## orthorhombic Ag2GeS3 (Cmc2_1, #36)
HSE06 results
volume per atom: 23 Å³/atom
measured: volume 22.06 Å³/atom (diffraction)

## hcp hafnium metal
r2SCAN results
volume per atom: 22 Å³/atom
measured: volume 22.35 Å³/atom (diffraction)

## zinc blende boron monophosphide
MS2 results
volume per atom: 12 Å³/atom
measured: volume 11.77 Å³/atom (diffraction)

## Cs2MgSn3Se8 (P212121)
MS2 results
volume per atom: 35 Å³/atom
measured: volume 33.29 Å³/atom (293 K, diffraction)

## rock salt palladium monohydride
r2SCAN0 results
volume per atom: 8 Å³/atom
measured: volume 8.12 Å³/atom (diffraction)

## fluorite-type SrCl2 (Fm-3m)
r2SCAN+D4 results
volume per atom: 28 Å³/atom
measured: volume 28.30 Å³/atom (diffraction)

## monoclinic YCl3 (yttrium trichloride) (C2/m, #12)
HSE06+D3 results
volume per atom: 29 Å³/atom
measured: volume 31.05 Å³/atom (diffraction)

## BaCuTeF (P4/nmm)
vdW-DF2 results
volume per atom: 25 Å³/atom

## tetragonal cesium silver titanium sulfide Cs2Ag2TiS4 (P4_2/mcm, #132)
PBE results
volume per atom: 29 Å³/atom
measured: volume 27.35 Å³/atom (153 K, diffraction)

## strontium hexaferrite (SrM)
HSE06 results
volume per atom: 11 Å³/atom
measured: volume 10.81 Å³/atom (293 K, diffraction)

## orthorhombic palladium disulfide
rev-vdW-DF2 results
volume per atom: 19 Å³/atom
measured: volume 18.99 Å³/atom (diffraction)

## cubic Laves phase ZrV2
HSE06+D3 results
volume per atom: 16 Å³/atom
measured: volume 17.15 Å³/atom (diffraction)

## orthorhombic KVO3 (potassium vanadium trioxide) (Pbcm, #57)
PBEsol results
volume per atom: 16 Å³/atom
measured: volume 15.87 Å³/atom (diffraction)

## huntite-type gadolinium ferroborate
r2SCAN+U results
volume per atom: 10 Å³/atom
measured: volume 9.87 Å³/atom (297 K, diffraction)

## monoclinic SbTeI (antimony telluride iodide) (C2/m, #12)
PBE+D3 results
volume per atom: 34 Å³/atom
measured: volume 34.63 Å³/atom (diffraction)

## monoclinic Nd2Ti2O7 (neodymium dititanate) (P2_1, #4)
revPBE+D3 results
volume per atom: 12 Å³/atom
measured: volume 12.26 Å³/atom (293 K, diffraction)